DFT results

RbInBr2 (R-3m) | HSE06 | calculated energy gap: 3.36 eV
RaMn2Sb2 (P-3m1) | HSE06 | calculated energy gap: 0.85 eV
double perovskite Ca2TiSiO6 | r²SCAN | atomic volume: 10.2 Å3/atom; vs expt.: volume 10.17 Å³/atom (diffraction)
BaSrSi4O4N4 (P1) | G₀W₀@r²SCAN | calculated Eg,dir − Eg (G0W0, no excitonic effects): 0.00 eV
ThNi2H6 (P-62m) | r²SCAN (remark: the magnetic order is undecided) | maximum local magnetic moment: 0.22 Bohr magnetons | saturation magnetic polarisation Js: 0.00 T | modulus of the electron spin polarization P(EF): 0.00 % | energetic preference for ferromagnetism over the lowest-lying alternative ordering: 0.0 meV per magnetic atom
SrTiN2 (P4/nmm) | derived from our DFT code (r²SCAN) and from AFQMC on cohesion (with the RPA's size correction) | cohesive energy density (CED) by auxiliary-field QMC: 0.3765 eV/Å³
La2Mn2O3Se2 (I4/mmm) | r²SCAN | calculated energy gap: 1.31 eV; vs expt.: optical gap 1.56 eV (single crystal, dark exciton)
Ag2GaAlS4 (I-4) | HSE06 | calculated energy gap: 2.71 eV
MgSeO3 (Pnma) | r²SCAN+rVV10 | atomic volume: 11.2 Å3/atom
BaSi4O9 (P321) | r²SCAN | enthalpy of formation: -3.08 eV per atom
chalcopyrite CuGaS2 | derived from ABINIT (r²SCAN) and from the RPA on formation and cohesion (on r²SCAN's orbitals) | random-phase approximation energy of formation relative to the DFT value: -0.03 eV per atom
Rb3OCl (Pnma) | HSE06 | calculated min. direct gap: 2.67 eV